Simulation summary

r2SCAN run on Sc₂V₂C₃ in C2/m finished: density ρ = 4.40 g/cm³, energy above the lowest-energy combination of other phases = -10 meV per atom, cohesion energy = 6.41 eV atom⁻¹, DOS at the Fermi level = 0.52 per eV per atom
r²SCAN+rVV10 run on NbCu₃Po₄ in P4̄3m finished: elastic shear modulus = 22 GPa, Young's modulus = 54 GPa
r2SCAN run on HgPt₄Te₃ in R3̄m finished: density ρ = 12.19 g/cm³, cohesion energy = 3.98 eV atom⁻¹, DOS at the Fermi level = 0.47 per eV per atom
r2SCAN run on Ti₆C₂O in P4₂/mnm, (110) surface finished: surface energy γ = 2.46 J/m^2
r2SCAN run on B-phase VO₂, neutral v_O defect, O-rich regime finished: formation energy E_f = 3.67 eV
HSE06 run on protoenstatite (MgSiO₃) finished: E_form = -2.93 eV atom⁻¹; vs experiment: formation enthalpy = -3086.2 kJ/mol for Mg2Si2O6 (protoenstatite, 298 K)
r2SCAN run on GaTi₄Ge₃Te₄ in P4̄2m finished: E_form = -0.61 eV atom⁻¹
r2SCAN run on BaIrAl2 in Cmcm finished: average energy of a set of vacancies = 1.85 eV
r2SCAN run on Al3BN4 in Cm, (010) surface finished: VBM depth below vacuum = 5.46 eV
r2SCAN run on Sr3O2F2 in R-3m finished: theoretical min. direct gap = 4.70 eV
r2SCAN run on FeSi₇H₆ in P4̄3m finished: elastic shear modulus = 65 GPa, Young's modulus = 161 GPa
GW (G₀W₀@r²SCAN) run on chalcopyrite BeCN2 in I-42d finished: theoretical band gap = 5.86 eV
r2SCAN run on K₂NiSnSe₄ in I4/mcm, (100) surface, spin-paired calculation finished: VBM depth below vacuum = 4.99 eV
a hybrid's calculation of manganese's light (HSE06 ΔSCF on r²SCAN+U's structure, scaled to measurement) run on Ca3Zn2Ta2SiO12 in I41/acd finished: Mn²⁺ photoluminescence (PL) energy = 1.99 eV
r2SCAN run on TiAuAl in P63/mmc, (0001) surface finished: surface energy γ = 1.47 J/m^2
r2SCAN run on NiSc₈In₂₂TcS₄₈ in R3 finished: elastic shear modulus = 30 GPa, Young's modulus = 80 GPa
r2SCAN run on KCa₂La₂Fe₂TiSbO₁₂ in P2₁ finished: magnetization M = 0.00 μB per atom
HSE06 run on Ca₃V₁₂SbO₃₂ in Cm finished: theoretical band gap = 1.73 eV
r2SCAN run on BaSiF₆ in R3̄m finished: EST (electron) = 1.27 eV, electron polaron level below the CBM = 5.43 eV, activation energy for electron hopping = 1.27 eV
HSE06 run on Cu₃MoAsSe₃ in Pma2 finished: theoretical band gap = 1.22 eV
r²SCAN+rVV10 run on CsRu₂Sb₂ in I4/mmm finished: density ρ = 6.97 g/cm³, energy above the lowest-energy combination of other phases = 131 meV per atom, cohesion energy = 4.14 eV atom⁻¹, DOS at the Fermi level = 0.66 per eV per atom
r²SCAN+U run on YBi₃O₆ in P1̄ finished: elastic shear modulus = 16 GPa, Young's modulus = 42 GPa
r²SCAN with the RPA's correction run on ScPt₅Si in P4/mmm, neutral V_Pt defect finished: V_Pt formation energy (RPA-corrected) = 1.89 eV
r2SCAN run on Cu₂HgSiSe₄ in Pmn2₁ finished: E_form = -0.35 eV atom⁻¹
r²SCAN+U run on NiV2O6 in P2/m finished: density ρ = 3.97 g/cm³, energy above the lowest-energy combination of other phases = 20 meV per atom
r²SCAN+rVV10 run on Sc₇Zr₂N₆ in P3̄1m finished: density ρ = 4.53 g/cm³, energy above the lowest-energy combination of other phases = 45 meV per atom, cohesion energy = 6.45 eV atom⁻¹, DOS at the Fermi level = 0.24 per eV per atom
a learned potential, on slabs that it relaxed and DFT didn't run on LiZr₃Zn₂N in Fd3̄m finished: weighted surface energy ⟨γ⟩ from the Wulff construction (slabs optimised with an ML potential, not with DFT) = 1.71 J/m^2, area fraction of the dominant facet family in the Wulff shape (MLIP-relaxed slabs, no DFT relaxation) = 64 %, Wulff shape flatness (MLIP-relaxed slabs, no DFT relaxation) = 1, elongation of the Wulff polyhedron based on surface slabs relaxed by a machine-learned force field instead of DFT = 1, sphericity of the equilibrium crystal shape from slabs relaxed with a machine-learning potential rather than DFT = 0.94
a Pourbaix diagram (r²SCAN, with tabulated energies of ions and oxides) run on Ti₄C₃N in Pm3̄m, pH: 1 finished: aqueous decomposition free energy ΔG_pbx at 0.3 V and pH 1 = 1.89 eV atom⁻¹, atomic fraction lost to dissolution or gas evolution at pH 1 and 0.3 V (excluding O and H) = 100 %, volume ratio of oxygen-containing solid products to the parent phase at pH 1 and 0.3 V = 0.0
RPBE run on LaPd₆Sn in Fm3̄m, (111) surface (remark: on the LaPd3 side of (111), nearest to La and Pd) finished: activation barrier Ea for dissociating gaseous CO₂ on the surface, calculated with the RPBE functional = 0.58 eV, RPBE activation energy for CO₂* dissociation = 1.48 eV, transition-state energy ETS for dissociative adsorption of CO₂ with the RPBE functional = 0.58 eV, RPBE dissociative adsorption energy of CO₂ (adjacent fragments) = 0.33 eV
r2SCAN run on CdGa₃₅Al₃N₃₉ in R3 finished: E_form = -0.67 eV atom⁻¹
r²SCAN+U run on σ-Ni₂P₂O₇, neutral V_Ni defect, Ni-rich regime finished: formation energy E_f = 6.07 eV
r2SCAN run on ordered Sn₀.₁₂₅Si₀.₈₇₅ in P4̄3m finished: incompressibility = 87 GPa